Mg6LaPt in No. 38, at 1.5 GPa by SevenNet-0 (machine-learned potential) => volume 22 Å³/atom
ScRuP in P-62m, +1% biaxial strain in the (0001) plane by DFT-PBE => volume 15 Å³/atom
double perovskite Ba2CoMoO6, under biaxial strain of +2% in the (001) plane by DFT-r2SCAN => spin polarisation near the Fermi level -100 %, largest spin moment on one atom 2.721 μB; vs expt.: unstrained Ba2CoMoO6 (Fm-3m): ordered moment = 2 μB (for Co, 4 K, neutron diffraction)
vysotskite (palladium sulfide) in No. 84 by DFT-PBE => lattice constant a 6.517 Å, lattice constant c 6.676 Å, density 6.488 g/cm³, mean distance to the nearest neighbour 2.350 Å; vs expt.: a = 6.43, c = 6.63 Å (tetragonal), density = 6.7 g/cm³ (tetragonal, 298 K)
Cu4TiS4 in I-42m, at 10 GPa by DFT-PBEsol => theoretical band gap 1.4 eV
3R-MoSe2 in R3m, +1.5% biaxial strain in the (0001) plane by LDA (VWN) => theoretical smallest direct gap 1.392 eV; vs expt.: unstrained MoSe2 (P63/mmc): smallest direct gap = 1.54 eV (spectroscopic ellipsometry)
EuSrTi2O6 in No. 121 by DFT-PBEsol => theoretical band gap 0.0 eV
ScGaO3 in No. 155, under biaxial strain of +1% in the (0001) plane by DFT-PBE => lattice constant a 5.263 Å, lattice constant c 13.99 Å, density 4.829 g/cm³, mean distance to the nearest neighbour 2.027 Å, shortest distance from Sc to its first shell of neighbours 2.054 Å, longest distance from Sc to its first shell of neighbours 2.233 Å
SnCd2Se2Te in No. 71 by DFT-PBE => theoretical band gap 0.0 eV
PdNiSi2 in No. 99, at 4.5 GPa by PET-MAD-S 1.6 (machine-learned potential) => lowest optical phonon at the zone centre (negative if imaginary) 148.7 cm⁻¹
Mo2SeTe3 in No. 187, under biaxial strain of +0.5% in the (0001) plane by rev-vdW-DF2 => lattice constant a 3.493 Å, lattice constant c 27.54 Å, density 7.462 g/cm³, mean distance to the nearest neighbour 2.675 Å, shortest distance from Mo to its first shell of neighbours 2.575 Å, longest distance from Mo to its first shell of neighbours 2.732 Å
B1 indium arsenide by DFT (LDA) (remark: without LO-TO splitting) => top optical phonon 129 cm-1; vs expt.: InAs (F-43m): highest zone-centre phonon = 214.8 cm⁻¹